Computed values

formula; space group; case; method; average volume per atom [Å³/atom]; expt.
SnPt10Ge; P-1, No. 2; -; MACE-MPA-0 (machine-learned potential); 16; -
HgLiRbF6; P312, No. 149; -; DFT-LDA; 16; -
PtCuF6; R-3, No. 148; +2% [0001] uniaxial strain; GGA-PBEsol; 12; unstrained PtCuF6 (P-1): volume 12.28 Å³/atom (diffraction)
Al4RhTi; Cmmm, No. 65; -; MS1; 18; -
Hf5S; C2/m, No. 12; -; MACE-MPA-0 (machine-learned potential); 21; -
Ir5Ru; Cmmm, No. 65; +3% equibiaxial strain in (001); HSE; 14; -
MgZnO2; P4/mmm; +1.5% uniaxial strain along [110]; BEEF-vdW; 10; -
HgLi4N2; R-3m, No. 166; -; GGA-PBEsol; 11; -
GaAsO3; R3m, No. 160; -; GGA-PBEsol; 12; -
LaAuZn2Ga; Imm2; -; PET-OMat-S (machine-learned potential); 21; -
wolframite-type scandium niobate; -; +2% equibiaxial strain in (001); r²SCAN; 12; -
PbGe7; R3, No. 146; -; r²SCAN; 23; -
calcium nitride; P-3m1, No. 164; -2.4% equibiaxial strain in (10-10); HSE; 17; -
TiMoSiC3; P3m1, No. 156; -; vdW-DF2; 13; -
MoTa4Ti; P-1, No. 2; -; N12; 17; -
PtNaCsH2; R3m, No. 160; -; DFT-LDA; 25; -